[r²SCAN+rVV10] cubic BiAgCs2Cl6: mean atomic volume = 30.8 A^3/atom [experiment: volume 31.43 Å³/atom (293 K, diffraction)]